According to DFT-PBEsol, Rb2RaH4 in I-42d has a calculated band-gap energy of 2.66 eV.
According to HSE06+D3, PbSiF8 in No. 12 has a calculated band-gap energy of 4.93 eV.
At the r2SCAN+rVV10 level, GeClF3 in No. 160 shows a calculated band-gap energy of 5.22 eV.
At the DFT-HSE06 level, DyThAsS2 in No. 62 (remark: 4f levels left out) shows a calculated band-gap energy of 0.26 eV.
According to r2SCAN+rVV10, KRh2ZnAs in I4/mmm has a calculated band-gap energy of 0.00 eV.
At the DFT-HSE06 level, Rb3Ag3As2 in No. 166 shows a calculated band-gap energy of 1.89 eV.
At the DFT-HSE06 level, KNa2CuO2 in No. 139 shows a calculated band-gap energy of 3.33 eV.
At the DD-r2SCANH level, brannerite-type MgV2O6 shows a calculated band-gap energy of 4.81 eV.
At the DFT-r2SCAN level, Rb3GaAs2 in No. 72 shows a calculated band-gap energy of 0.62 eV.
At the r2SCAN+rVV10 level, In3Te4 in No. 166 shows a calculated band-gap energy of 0.00 eV.
According to DFT-PBE, K4NaAlS4 in No. 82 has a calculated band-gap energy of 1.91 eV.
At the DD-r2SCANH with spin-orbit coupling level, K2CdSiO4 in No. 82 shows a calculated band-gap energy of 6.37 eV.
According to DD-RSH-CAM with spin-orbit coupling, CaPb(BO3)2 in No. 148 has a calculated band-gap energy of 5.66 eV.
According to DFT-r2SCAN, DyMgSi in Pnma (remark: 4f levels left out) has a calculated band-gap energy of 0.00 eV.
At the DFT-HSE06 level, La2O2(SO4) in No. 15 shows a calculated band-gap energy of 6.80 eV. Experimentally, it has a band gap of 5.3 eV (monoclinic).
According to r2SCAN+rVV10, HgPo in F-43m has a calculated band-gap energy of 0.00 eV.
At the DFT-r2SCAN level, Ba3Sm4O9 in No. 146 (remark: 4f levels left out) shows a calculated band-gap energy of 3.67 eV.
According to DFT-PBE, BaCaSi in Pnma has a calculated band-gap energy of 0.20 eV.
At the HSE06+D3 level, HfBrCl in No. 164 shows a calculated band-gap energy of 1.18 eV.
At the DFT-r2SCAN level, NaLa5H5S4 in No. 160 shows a calculated band-gap energy of 0.00 eV.
According to DFT-HSE06, Ba(N3)2 in No. 11 has a calculated band-gap energy of 5.09 eV.
According to DFT-r2SCAN, PrPt3 in No. 221 (remark: 4f levels left out) has a calculated band-gap energy of 0.00 eV.
According to DFT-HSE06, CaHBr in No. 129 has a calculated band-gap energy of 5.37 eV.
According to DFT-PBE, PaRu in No. 63 has a calculated band-gap energy of 0.00 eV.
At the DFT-PBE level, BaPd in P63/mmc shows a calculated band-gap energy of 0.00 eV.
At the DFT-r2SCAN level, NiRhSb2Te2 in No. 4 shows a calculated band-gap energy of 0.00 eV.
According to BEEF-vdW, Gd3O4Br in No. 166 has a calculated band-gap energy of 2.35 eV.
At the r2SCAN+rVV10 level, ThCoSi in No. 129 shows a calculated band-gap energy of 0.00 eV.
According to DFT-HSE06, GaO(OH) in No. 19 has a calculated band-gap energy of 5.29 eV. In experiments on GaO(OH) (Pnma), the band gap is 5.27 eV (film).
At the DFT-r2SCAN level, Pt5SiSb2 in No. 140 shows a calculated band-gap energy of 0.00 eV.
According to DD-r2SCANH, chrysoberyl (BeAl2O4) has a calculated band-gap energy of 10.47 eV. Experiment gives it a band gap of 9.0 eV (approximate value).
According to r2SCAN+rVV10, ThB in Fm-3m has a calculated band-gap energy of 0.00 eV. In the lab, ThB (phase not stated) shows a band gap of 0 eV (a metal, no gap).